We ran rev-vdW-DF2 on SnGe3Se3Te in Pm (-0.75% uniaxial strain along [010]) (remark: doubtful) and found that its mean electron mass is 0.24 m_e.
We ran SevenNet-l3i5 (machine-learned potential) on Ta3NbC4 in Cmmm and found that its volume is 11.3 Å³/atom.
We ran HSE06+D3(BJ) on InAl2As2Bi in P3m1, #156 (cell parameters taken from InAl2As2Sb) and found that its calculated band gap is 0.00 eV.
Experiment gives GeO2 (P3121) a C11 of 64 GPa (single crystal, Brillouin scattering), a C12 of 25.1 GPa (single crystal, Brillouin scattering), a C13 of 32 GPa (single crystal, Brillouin scattering) and a C33 of 118.8 GPa (single crystal, Brillouin scattering). Experiment gives GeO2 (amorphous) a Young's modulus of 43 GPa. Experiment gives GeO2 (amorphous, vitreous) a shear modulus of 18.9 GPa (77 K). When alpha-quartz germania is calculated with PET-OMat-S (machine-learned potential), the shear modulus (Hill average) is 27.22 GPa, the Young's modulus (Hill average) is 65.90 GPa, the elastic constant C11 is 60.79 GPa, the elastic constant C12 is 19.02 GPa, the elastic constant C13 is 23.63 GPa and the elastic constant C33 is 96.30 GPa.
When InGaAlAs3 in P3m1, #156 is calculated with BLYP, the volume is 27.3 Å³/atom.
When In3GaO6 in R32, #155 (+2.25% (10-10) biaxial strain, out-of-plane dimension fixed) is calculated with PBEsol, the mean in-plane stress, positive in tension is 7.763 GPa.
When Ge2HfTiO6 in Amm2, #38 (cell parameters taken from Sn2HfTiO6) is calculated with HSE06, the calculated smallest direct gap is 3.671 eV.
When Si3GeSn2 in Imm2 (+1.5% uniaxial strain along [010]) is calculated with PBEsol, the longest distance from Si to its first shell of neighbours is 2.578 Å and the mean transverse strain is -0.410 %.
When yttrium monoxide in F-43m, #216 (under biaxial strain of -2% in the (110) plane) is calculated with PBE, the density of states within about 0.2 eV of the Fermi level is 0.745 states/eV per atom, the mean Fermi velocity is 3.956 10⁵ m/s, the energy relative to the unstrained cell is 8.145 meV/atom and the mean in-plane stress, positive in tension is -3.648 GPa.
When trigonal Te in P3121 (-0.75% uniaxial strain along [11-20]) is calculated with PBE+D3(BJ), the lowest optical phonon at the zone centre (negative if imaginary) is 77.62 cm⁻¹.
When MnZrO3 in R-3, #148 (-0.8% strain applied along the [1-100] axis) is calculated with PBEsol, the net moment is 0.00 μB/atom.
When zinc telluride in P63/mmc, #194 is calculated with PBE, the density of states within about 0.2 eV of the Fermi level is 0.288 states/eV per atom and the mean Fermi velocity is 5.018 10⁵ m/s.
We ran LDA on YScInN3 in P3m1, #156 and found that its volume is 12.4 Å³/atom.
We ran rev-vdW-DF2 on BiGa3Se2Te4 in R3m, #160 and found that its density of states within about 0.2 eV of the Fermi level is 0.312 states/eV per atom.
We ran rev-vdW-DF2 on FeNbSe4 in P-6m2, #187 (under biaxial strain of +1.2% in the (0001) plane) and found that its strain normal to the (0001) plane is -0.589 %.
When Hg3Zn2SeTe4 in R3m, #160 (under biaxial strain of -1.5% in the (0001) plane) is calculated with Stillinger-Weber (force field), the volume is 29.7 Å³/atom.
We ran r2SCAN on Ba2NbSnO6 in P4/mmm, #123 and found that its calculated band gap is 0.00 eV.
When half-Heusler LuNiBi in F-43m, #216 is calculated with PBE+U (remark: doubtful), the shear modulus (Hill average) is 49.70 GPa, the Young's modulus (Hill average) is 124.4 GPa, the elastic constant C11 is 163.3 GPa, the elastic constant C12 is 43.52 GPa, the elastic constant C44 is 43.87 GPa and the Poisson's ratio (Hill average) is 0.252.
When In2Ga5AlN8 in Cm (+3% biaxial strain in the (100) plane) is calculated with PBE, the volume is 13.3 Å³/atom.
When GaAl2As3 in I-4m2, #119 (+2% (001) biaxial strain, out-of-plane dimension fixed) is calculated with PBEsol, the calculated band gap is 0.73 eV.
When Sn5Si11 in Pm, #6 is calculated with LDA (remark: doubtful: it includes the strain energy of another functional's geometry), the energy of formation is 0.16 eV/atom.
We ran r2SCAN+D4 on an atomically thin sheet of NaGaSSe (cell parameters taken from InGaSSe) and found that its density of states within about 0.2 eV of the Fermi level is 1.425 states/eV per atom.
Experimentally, GaSe (P63/mmc) has a volume of 24.13 Å³/atom (diffraction). When beta-gallium(II) selenide in P63/mmc, #194 is calculated with LDA, the volume is 23.6 Å³/atom.
When Pb2Ge5Si5 in P3m1, #156 (under biaxial strain of -0.8% in the (0001) plane) is calculated with r2SCAN, the density of states within about 0.4 eV of the Fermi level is 0.093 states/eV per atom, the energy relative to the unstrained cell is 1.587 meV/atom and the mean in-plane stress, positive in tension is -1.215 GPa.